Simulation summary

1. alpha-tin selenide: DFT-LDA mean atomic volume 25.6 Å³/atom; vs lab value: SnSe (Fm-3m): volume 27.27 Å³/atom (diffraction)
2. MnCoPt3Pd3 in P-4m2: PET-OMat-S (machine-learned potential) mean atomic volume 14.8 Å³/atom
3. Sn2S3Se in P3m1: PET-OMat-S+D3(BJ) (machine-learned potential) mean atomic volume 23.5 Å³/atom
4. Co2IrTa in P4/mmm: DFT (PBE) mean atomic volume 13.1 Å³/atom
5. Cd2AsI in P3m1: PBE+D3(BJ) mean atomic volume 33.2 Å³/atom
6. Al3PtRu4Ti2 in R3m, ε_[0001] = +3%, uniaxial: DFT-LDA mean atomic volume 13.6 Å³/atom
7. 4H-silicon carbide, (0001)-plane biaxial strain: -2.4%: r2SCAN meta-GGA mean atomic volume 9.9 Å³/atom; vs lab value: unstrained SiC (R3m): volume 10.33 Å³/atom (diffraction)
8. Mn2Fe3Ni7 in Fmmm: MACE-MPA-0 (machine-learned potential) mean atomic volume 11.4 Å³/atom
9. Sr2ZrHfO6 in I4/m: MACE-MPA-0 (machine-learned potential) mean atomic volume 14.2 Å³/atom
10. Cd3Mg3SSe5 in P3m1: DFT (PBE) mean atomic volume 27.7 Å³/atom
11. W4S3Se5 in P3m1: r2SCAN+rVV10 mean atomic volume 19.7 Å³/atom
12. WSiC2 in Cm: PET-OMat-S (machine-learned potential) mean atomic volume 11.8 Å³/atom
13. Ti2NbSi2Ge in P2/m: r2SCAN meta-GGA mean atomic volume 15.6 Å³/atom
14. ZnGeCS in Pmm2: DFT (PBEsol) mean atomic volume 15.5 Å³/atom
15. TiNbRuAl in F-43m, at 2.5 GPa: DFT (PBE) mean atomic volume 15.7 Å³/atom
16. CuRu in P-6m2: DFT-LDA mean atomic volume 12.3 Å³/atom
17. TbYNi4 in F-43m: PET-OMat-S (machine-learned potential) mean atomic volume 15.3 Å³/atom
18. titanium aluminide (TiAl) in Pnma: DFT (PBEsol) mean atomic volume 15.8 Å³/atom
19. ReTiSe4 in P-6m2, P = 2 GPa: rev-vdW-DF2 mean atomic volume 20.2 Å³/atom
20. Ag2Mg3Li3 in Amm2: DFT (PBEsol) mean atomic volume 18.0 Å³/atom
21. HgBaO2 in R-3m, ε_[1-100] = +1.6%, uniaxial: DFT (PBE) mean atomic volume 25.2 Å³/atom; vs lab value: unstrained HgBaO2 (P6322): volume 20.59 Å³/atom (diffraction)
22. AlCo2Ta in P4/mmm, AFM, alternating (100) planes: DFT (PBEsol) mean atomic volume 12.7 Å³/atom
23. Ruddlesden–Popper Sn2Ba3O7: SevenNet-0 (machine-learned potential) mean atomic volume 16.1 Å³/atom
24. Pd2GeSi in P4/mmm: SevenNet-l3i5 (machine-learned potential) (remark: doubtful: it relaxed to a cell whose proportions differ from the given one's by over 8%) mean atomic volume 15.3 Å³/atom